Cu3PS4 in Pm, -0.8% biaxial strain in the (001) plane by DFT-PBEsol -> average volume per atom 16.8 A^3/atom; vs experimental value: unstrained Cu3PS4 (Pmn21): volume = 17.52 Å³/atom (diffraction)
ZnCdS2 in No. 160, ε_[0001] = -1.6%, uniaxial by Stillinger-Weber (force field) -> strain-induced change in total energy 2.061 meV atom⁻¹, σ (uniaxial, tension positive) -1.885 GPa
TaMo2CN2 in P-6m2, on the lattice of TaNb2CN2 by DFT-PBEsol -> computed band gap 0.00 eV
AuKS in No. 63, ε_[001] = -2.4%, uniaxial by GW (G₀W₀@PBE) -> computed band gap 3.13 eV
Cd4PbS4Se in No. 119, biaxially strained by +1.5% in the (100) plane by DFT (LDA) -> average volume per atom 26.8 A^3/atom
PbAlZr4 in No. 187 by DFT-PBE -> DOS within ~0.2 eV of EF 0.828 states/eV per atom
ScP2 in No. 191 by MACE-MPA-0 (machine-learned potential) -> formation enthalpy -0.51 eV atom⁻¹
Janus SnSSe, under 3 GPa pressure by GW (G₀W₀@PBE) -> computed Eg^dir 1.740 eV